First-principles data

[r2SCAN+rVV10] Cs3Ag2I2Br3 [#139]: V/N = 42.5 A^3/atom
[r2SCAN meta-GGA] NbSnSb [Fmmm]: V/N = 22.1 A^3/atom
[r2SCAN meta-GGA] YRuP [P-62m]: V/N = 17.0 A^3/atom
[r2SCAN meta-GGA] SrNi2Al3 [#63]: V/N = 17.3 A^3/atom
[r2SCAN+rVV10] C5H7Br2ClN2O [#14]: V/N = 12.5 A^3/atom [lab value: volume 13.19 Å³/atom (293 K, diffraction)]
[r2SCAN meta-GGA] TaNi9As2 [P4/mmm]: V/N = 11.5 A^3/atom
[r2SCAN meta-GGA] Pt8Al2Ge [#12]: V/N = 15.4 A^3/atom
[r2SCAN meta-GGA] BaRhAgSn2 [#119]: V/N = 25.7 A^3/atom
[r2SCAN+U] Tl2AgCu2F7 [I4/mmm]: V/N = 15.0 A^3/atom
[r2SCAN+rVV10] CsAu3Se2 [P-3m1]: V/N = 29.3 A^3/atom [lab value: volume 29.64 Å³/atom (diffraction)]
[r2SCAN meta-GGA] TiNi12Zn3 [P4/mmm]: V/N = 11.1 A^3/atom
[r2SCAN+rVV10] La5Bi3Br [#193]: V/N = 31.3 A^3/atom [lab value: volume 31.03 Å³/atom (diffraction)]
[r2SCAN meta-GGA] ZrCo4Ge6 [#121]: V/N = 14.7 A^3/atom
[r2SCAN meta-GGA] CuZnPdO4 [#74]: V/N = 10.9 A^3/atom
[r2SCAN meta-GGA] NaRu2(P2O7)2 [#2]: V/N = 12.2 A^3/atom
[r2SCAN meta-GGA] Sc2Ni3Ru [R-3m]: V/N = 14.1 A^3/atom
[r2SCAN+rVV10] C15H16BrNO4 [#4]: V/N = 9.6 A^3/atom
[r2SCAN meta-GGA] Mo5Ge3C [#193]: V/N = 14.0 A^3/atom
[r2SCAN meta-GGA] KOsF8 [#129]: V/N = 13.3 A^3/atom
[r2SCAN meta-GGA] L10 CrPt: V/N = 14.3 A^3/atom
[r2SCAN+rVV10] BBr3 (tribromoborane) [#176]: V/N = 29.7 A^3/atom [lab value: volume 30.65 Å³/atom (diffraction)]
[r2SCAN meta-GGA] Y5Rh15B4 [#123]: V/N = 14.8 A^3/atom
[r2SCAN meta-GGA] In3Si23 [#223]: V/N = 20.3 A^3/atom
[r2SCAN+rVV10] K2AuP [Cmcm]: V/N = 27.2 A^3/atom [lab value: volume 27.90 Å³/atom (diffraction)]
[r2SCAN meta-GGA] Ba2PuSbO6 [#87]: V/N = 15.7 A^3/atom
[r2SCAN meta-GGA] TaSn2 [Fddd]: V/N = 22.4 A^3/atom [lab value: volume 22.04 Å³/atom (diffraction)]
[r2SCAN meta-GGA] LaYCo [P21/m]: V/N = 26.5 A^3/atom
[r2SCAN meta-GGA] Mg2Ag5In2 [#38]: V/N = 18.7 A^3/atom
[r2SCAN meta-GGA] MoPd5Pt2 [#55]: V/N = 14.9 A^3/atom
[r2SCAN meta-GGA] MgHf2ZrRh4 [#166]: V/N = 16.8 A^3/atom
[r2SCAN meta-GGA] Hf5Sn3O [#193]: V/N = 19.0 A^3/atom
[r2SCAN+rVV10] C14H18O3 [#1]: V/N = 8.4 A^3/atom